Calculated properties

r2SCAN gives Na on the Cu site (Na_Cu) (site 2 of 2) in famatinite-type Cu3AsSe4 (on 1 of 15 sublattice sites) an average DOS within approximately ±0.4 eV of the Fermi level of 0.348 states/eV per atom.

r2SCAN gives a (10-10)-oriented trigonal Li2TeF6 surface (P-31m, #162) (d_slab = 13.1 Å) a conduction band minimum below the vacuum level of 1.6 eV.

HISS gives a (100)-oriented tetragonal Ni3GeSe4 surface (I-42m, #121) (d_slab = 8.1 Å) a calculated bandgap energy of 0.0 eV.

PBEsol predicts that a (001)-oriented monoclinic TaBa2Li3N4 surface (C2/c, #15) (d_slab = 9.6 Å) has a γ_surf of 0.8 J/m^2.

PET-OMat-S (machine-learned potential) predicts that a neutral missing Pt atom (v_Pt) in cubic AuPtCa2 (Fm-3m, #225) (32-atom supercell, referenced to the pure elements) has a formation enthalpy of 1.5 eV.

HSE06 predicts that SnGe4 (Cm) has an average DOS within approximately ±0.4 eV of the Fermi level of 0.016 states/eV per atom.

PBEsol gives O on the N site (O_N) (next to 4 Hf and 2 Zr) in monoclinic ordered Hf1.5Zr0.5N (C2/m, #12) (on 1 of 12 sublattice sites) a ΔE_sub of -1.4 eV.

PBEsol predicts that a neutral missing Sn atom (v_Sn) (next to 2 Ge and 2 Si) in monoclinic Sn3Ge4Si5 (Cm, #8) (cell size N_atoms = 24) has an average DOS within approximately ±0.4 eV of the Fermi level of 0.203 states/eV per atom.

HSE06 predicts that a (010)-oriented monoclinic ordered Mg0.25Cd0.75S0.75Se0.25 surface (Cm, #8) (d_slab = 6.2 Å) has an average distance from each atom to its closest neighbor of 2.467 Å, a film thickness t from the outermost nuclear positions of 4.645 Å and a minimum interatomic distance of 2.377 Å.

PBEsol gives tetragonal Ga2CuPtCa (P4/nmm, #129) an atomic volume of 18 Å³ per atom.

HSE06 gives a neutral Sc-on-Al antisite defect (Sc_Al) (next to 6 Al and 8 Sc) in orthorhombic Al3IrSc4 (Pmmm, #47) (cell size N_atoms = 32) an average DOS within approximately ±0.4 eV of the Fermi level of 0.405 states/eV per atom.

PBEsol predicts that Cd on the Al site (Cd_Al) in tetragonal AlCa2O4 (I4/mmm, #139) (on 1 of 5 sublattice sites) has an average DOS within approximately ±0.4 eV of the Fermi level of 0.544 states/eV per atom.

PBEsol gives Zn on the Co site (Zn_Co) (site 2 of 3) in hexagonal Co4MoNb (P-6m2, #187) (on 1 of 24 sublattice sites) a total spin moment per cell of 0.000 μB and a highest spin moment of any atom of 0.000 μB.

HSE06 gives a (11-20)-oriented rhombohedral Ga4BAs4Sb surface (R3m, #160) (d_slab = 7.9 Å) (remark: doubtful: it includes the strain energy of another functional's geometry) a γ_surf of 0.4 J/m^2.

HSE06 predicts that Mg2Al3GaTe8 (C2) has a calculated bandgap energy of 2.5 eV.

When MoMgO4 (C2/m) is measured, the optical gap is 4.97 eV (the energy at which the edge's Urbach tails converge, from 100 to 500 K, by optical absorption, on a single crystal). r2SCAN gives Pd on the Mg site (Pd_Mg) in wolframite-type MoMgO4 (on 1 of 4 sublattice sites) a calculated maximum gap around the Fermi energy of 0.795 eV and a calculated occupied-unoccupied gap of 0.795 eV.